Calculated properties

We ran r²SCAN on Tl2HgSiSe4 (space group I-42m) (+3% biaxial strain in the (100) plane) and found that its lowest zone-centre optic mode frequency (negative when imaginary) is 16.83 cm-1.
We ran HSE on Al1 Cd1 Ga1 S2 Se1 Te1 (space group No. 1) (using the MgGaAlSeS₂Te cell parameters) and found that its calculated E_g (direct) is 2.608 eV.
When Al5 P1 Sb4 (space group No. 82) (+1.2% (001) biaxial strain) is calculated with HSE, the calculated energy band gap is 1.73 eV.
When LaSe2 (space group C2/m) is calculated with GGA-PBEsol, the cell volume per atom is 28.5 A^3/atom.
When Pb6 Si1 Sn1 (space group No. 156) is calculated with HSE, the D(E) averaged from about 0.2 eV below to about 0.2 eV above E_F is 0.229 states/eV per atom, the G_Hill is 14.02 GPa, the E_Hill is 36.99 GPa, the elastic stiffness coefficient c11 is 52.81 GPa, the elastic stiffness coefficient c12 is 27.32 GPa and the elastic stiffness coefficient c13 is 20.79 GPa.
We ran GGA-PBEsol on Co2Sn3 (space group P-3m1) and found that its cell volume per atom is 17.3 A^3/atom.
When Ba1 La2 O4 (space group No. 227) is calculated with r2SCAN+D3(BJ)-ATM, the electron effective mass m* is 0.52 m0.
We ran r²SCAN on B2 RuAl (space group No. 221) (+0.5% (110) biaxial strain) and found that its room-temperature resistivity is 7.0 uOhm cm. Measurements on unstrained RuAl (Pm-3m) find a resistivity of 14.3 μΩ cm (polycrystal, 300 K, van der Pauw).
When N2 O1 Ti2 (space group No. 12) is calculated with r2SCANh, the cell volume per atom is 10.8 A^3/atom.
When Rh5 Ta3 (space group No. 65) (+0.8% (001) biaxial strain) is calculated with GGA-PBEsol (remark: without LO-TO splitting), the maximum zone-center phonon frequency (no LO-TO splitting) is 210 cm-1.
When Ga3AlPAs3 (space group Amm2) is calculated with HSE, the calculated energy band gap is 1.73 eV.
We ran mBEEF on MnPt4 (space group I4/m) (remark: not the ground state) and found that its cell volume per atom is 14.6 A^3/atom.
We ran SevenNet-l3i5 (machine-learned potential) on Ta2 V2 W1 (space group No. 166) and found that its elastic stiffness coefficient c44 is 44.80 GPa, its Poisson's ratio (Voigt–Reuss–Hill average) is 0.409, its isotropic aggregate V_P is 4.554 km/s, its transverse sound velocity v_t of the polycrystalline aggregate is 1.788 km/s and its Debye temperature from elastic constants is 240.5 K.
When Ca1 Rh1 Si3 (space group No. 107) is calculated with GGA-PBEsol, the room-temperature resistivity is 30.0 uOhm cm.
We ran r²SCAN on trilayer nickelate La₄Ni₃O₈ and found that its calculated energy band gap is 0.00 eV.
When Ba3 In1 O1 (space group No. 221) (+2% (001) biaxial strain) is calculated with rSCAN, the D(E) averaged from about 0.2 eV below to about 0.2 eV above E_F is 0.920 states/eV per atom.
We ran HSE on AgAlO2 (space group Pna21) (+1.5% uniaxial strain along [001]) and found that its calculated energy band gap is 2.40 eV. When unstrained AgAlO2 (orthorhombic β, Pna21) is measured, the band gap is 2.95 eV.
We ran MACE-MPA-0 (machine-learned potential) on Al1 As2 B5 Sb4 (space group No. 156) (remark: doubtful: the cell is unstable against strain in DFT) and found that its G_Hill is 39.86 GPa, its E_Hill is 106.0 GPa, its elastic stiffness coefficient c11 is 152.4 GPa, its elastic stiffness coefficient c12 is 63.71 GPa, its elastic stiffness coefficient c13 is 80.01 GPa and its elastic stiffness coefficient c33 is 194.4 GPa.
We ran MACE-MPA-0 (machine-learned potential) on Ga1 Hf1 Se1 (space group No. 129) and found that its B_0 is 99 GPa.
We ran SevenNet-0 (machine-learned potential) on CaSiF6 (space group Fm-3m) and found that its lowest zone-centre optic mode frequency (negative when imaginary) is 19.08 cm-1.
We ran MACE-MPA-0 (machine-learned potential) on NbZrTa2N4 (space group Pmm2) and found that its B_0 is 324 GPa.
When NbOCl2Br (space group C2/m) (at 8 GPa) is calculated with rVV10, the lowest zone-centre optic mode frequency (negative when imaginary) is 28.29 cm-1.
When O1 Sr1 (space group No. 136) is calculated with SevenNet-0 (machine-learned potential) (remark: without LO-TO splitting), the maximum zone-center phonon frequency (no LO-TO splitting) is 406 cm-1. In the lab, O1 Sr1 (Fm-3m) shows a highest zone-centre phonon of 227 cm⁻¹ (infrared dielectric response).
We ran r²SCAN on H2 I1 K1 S1 (space group No. 51) and found that its directional harmonic mean hole mass ⟨1/m_h*⟩⁻¹ is 1.539 m0.
We ran DFT-LDA on paraelectric BaAl₂O₄ and found that its E_form is -3.42 eV per atom. Measurements on BaAl2O4 (hexagonal, P63) find a formation enthalpy of -2324.2 kJ/mol (298 K).
When Hf1 S3 Se5 Sn3 (space group No. 156) (+1.5% uniaxial strain parallel to [11-20]) is calculated with HSEsol, the calculated energy band gap is 1.03 eV.
We ran r²SCAN on VRuPt2 (space group P4/mmm) (remark: doubtful) and found that its D(E) averaged from about 0.2 eV below to about 0.2 eV above E_F is 0.726 states/eV per atom, its Fermi velocity averaged over the Fermi surface is 4.629 10⁵ m/s, its spin polarisation of the electronic states near the Fermi level is 29.79 % and its largest atomic spin magnetic moment is 1.200 μB.
We ran HSE on Al2 Ge1 Sn1 Sr3 (space group No. 44) and found that its lowest zone-centre optic mode frequency (negative when imaginary) is 58.06 cm-1.
When As2 Mg1 Zn2 (space group No. 164) is calculated with r²SCAN, the cell volume per atom is 19.0 A^3/atom.
When Ag1 Ni2 Y3 (space group No. 123) is calculated with DFT-LDA, the calculated energy band gap is 0.00 eV.
When Ba4N2HBr (space group R-3m) is calculated with DFT-LDA, the calculated E_g (direct) is 1.070 eV.
When Be2 Bi1 Ge2 Sb3 (space group No. 5) is calculated with r²SCAN, the calculated E_g (direct) is 0.558 eV.